At the HISS level, Cs<sub>2</sub>PdTe<sub>2</sub> in Pbam shows a computed band gap of 1.89 eV.
At the DFT-r2SCAN level, the (100) surface plane of TiW<sub>3</sub>N<sub>4</sub> in Imm2 (5.7 Å slab) shows a computed band gap of 0.00 eV.
At the SCAN0 level, Ba<sub>2</sub>ZrS<sub>2</sub>Te<sub>2</sub> in I4/mmm shows a computed band gap of 1.47 eV.
According to DFT-r2SCAN, the (11-20) surface of Fe2PtNi in R-3m (3.9 Å film) has a computed band gap of 0.00 eV.
According to r²SCAN+SOC, the (110) surface plane of Ti<sub>4</sub>IrAu in P4/mmm (4.3 Å slab) has a computed band gap of 0.00 eV.
According to BEEF-vdW, Co<sub>2</sub>Ni<sub>2</sub>Cu<sub>3</sub> in C2/m has a computed band gap of 0.00 eV.
At the HSE06+D3(BJ) level, a freestanding sheet of AsP in P2<sub>1</sub>/m (4 ML) shows a computed band gap of 0.88 eV. In the lab, bulk P0.5As0.5 (alloy, Cmce) shows a band gap of 0.26 eV (absorption edge from polarised infrared reflection).
According to LAK, Fe<sub>7</sub>InCN in F-43m has a computed band gap of 0.00 eV.
According to DFT-HSE06, Ca<sub>5</sub>S<sub>4</sub>Se in C2/m has a computed band gap of 3.26 eV.
At the DFT-HSE06 level, the (100) surface of CaTl2I4 in C2/m (13.0 Å film) (remark: doubtful: the cells may differ in a second way, such as a distortion that only some of them made, so their differences needn't come from the stated change) shows a computed band gap of 3.54 eV.
At the sX-LDA level, Ag<sub>2</sub>TeS in Cmc2<sub>1</sub> shows a computed band gap of 0.00 eV.
At the DFT-HSE06 level, the (100) surface plane of CdHg<sub>4</sub>SSe<sub>4</sub> in I-4m2 (4.3 Å slab) shows a computed band gap of 2.02 eV.
At the DFT-PBEsol level, the (010) surface plane of Sr<sub>3</sub>Mg<sub>2</sub>Al<sub>4</sub> in C2/m (9.6 Å slab) shows a computed band gap of 0.00 eV.
At the DFT-r2SCAN level, the (010) surface of Cd2HgSSe2 in Cmc21 (7.4 Å film) shows a computed band gap of 1.48 eV.
At the GAM level, the (100) surface of Ga2AlN2P in Imm2 (5.1 Å film) shows a computed band gap of 1.35 eV.
At the DFT-r2SCAN level, the (11-20) surface of Ti2AgAl3 in P3m1 (5.8 Å film) shows a computed band gap of 0.00 eV.
At the DFT-HSE06 level, the (100) surface plane of BaPb<sub>2</sub>F<sub>5</sub>I in P4/nmm (12.0 Å slab) shows a computed band gap of 3.88 eV.
At the GAM level, the (010) surface plane of Pb<sub>5</sub>S<sub>2</sub>SeTe<sub>2</sub> in C2/m (8.7 Å slab) shows a computed band gap of 1.14 eV.
At the DFT-HSE06 level, the (100) surface plane of Zr<sub>3</sub>SiN in Cmcm (6.9 Å slab) shows a computed band gap of 0.00 eV.
According to DFT-HSE06, a (100) thin film of Y<sub>2</sub>Au<sub>2</sub>Pb (approximately 8 Å thick, with Ag on the outermost Au sites) has a computed band gap of 0.00 eV.
According to HSEsol, SrPO<sub>3</sub>F in P2<sub>1</sub>/c has a computed band gap of 7.21 eV.
According to DFT-HSE06, Sc<sub>2</sub>NiPtSe<sub>7</sub> in Imma has a computed band gap of 0.00 eV.
At the DFT-HSE06 level, PdIn in C2/m shows a computed band gap of 0.00 eV. When PdIn (B2, Pm-3m) is measured, the band gap is 0 eV (a metal, no gap).
According to DFT-HSE06, the (110) surface plane of TiV<sub>2</sub>Mo in Fm-3m (6.5 Å slab) has a computed band gap of 0.00 eV.